Simulation summary

hcp Ir in P63/mmc
functional: SevenNet-l3i5 (machine-learned potential)
atomic volume: 14.5 A^3/atom
experimental value: Ir (Fm-3m): volume 14.15 Å³/atom (diffraction)

Cl3CsGe in R3m
functional: PBE
atomic volume: 33.4 A^3/atom

Sr2HfNbO6 in P4/mmm
functional: PBEsol
atomic volume: 13.4 A^3/atom

Bi4GeSe8Sn in Cm
functional: r²SCAN+D3(BJ)
atomic volume: 28.0 A^3/atom

ClGaTe in Pnnm
functional: PBE+D3(BJ)
atomic volume: 28.3 A^3/atom
experimental value: volume 28.80 Å³/atom (diffraction)

D03 TaW3
functional: LDA
atomic volume: 15.7 A^3/atom

Al4InN6Y in Cm
functional: PET-OMAD-S (machine-learned potential)
atomic volume: 12.1 A^3/atom

In4S2SeTe in P3m1
functional: LDA
atomic volume: 27.3 A^3/atom

BaPbTi2O6 in I4mm
functional: MACE-MPA-0 (machine-learned potential)
atomic volume: 14.2 A^3/atom

Al3BN4 in P-43m
functional: MACE-MPA-0 (machine-learned potential)
atomic volume: 9.5 A^3/atom

CNTi2 in P4/mmm
functional: PBEsol
atomic volume: 9.6 A^3/atom

4H-Ge in P63/mmc
functional: LDA
atomic volume: 21.8 A^3/atom
experimental value: Ge (Fd-3m): volume 22.63 Å³/atom (diffraction)

ordered ZnS0.2Se0.8 in R3m
functional: Stillinger-Weber (force field)
atomic volume: 22.2 A^3/atom

ordered In0.5Al0.5P in P3m1
functional: rSCAN
atomic volume: 22.9 A^3/atom

ordered Mg0.5Zn0.5O in P4/mmm
functional: PBEsol+D3(BJ)
atomic volume: 9.3 A^3/atom

GeNa2S3 in Cmc21
functional: r²SCAN
atomic volume: 24.8 A^3/atom

ordered Ga0.75Al0.25P in Cm
functional: PET-OMAD-S (machine-learned potential)
atomic volume: 20.2 A^3/atom

wurtzite InSb in P63mc
functional: PBEsol
atomic volume: 34.7 A^3/atom
experimental value: InSb (F-43m): volume 34.12 Å³/atom (diffraction)

Pb3Se2SnTe2 in C2/m
functional: PET-OMat-S (machine-learned potential)
atomic volume: 32.0 A^3/atom

InAl2Sb3 in I-4m2
functional: PBEsol
atomic volume: 31.0 A^3/atom

Al3As2P in Cmc21
functional: PET-OMat-S (machine-learned potential)
atomic volume: 22.6 A^3/atom

Al2CuNi in P4/mmm
functional: MACE-MPA-0 (machine-learned potential)
atomic volume: 12.5 A^3/atom

CrN3W2 in P1
functional: PBE
atomic volume: 9.8 A^3/atom

Cd2HgMgSe4 in Cm
functional: AM05
atomic volume: 28.8 A^3/atom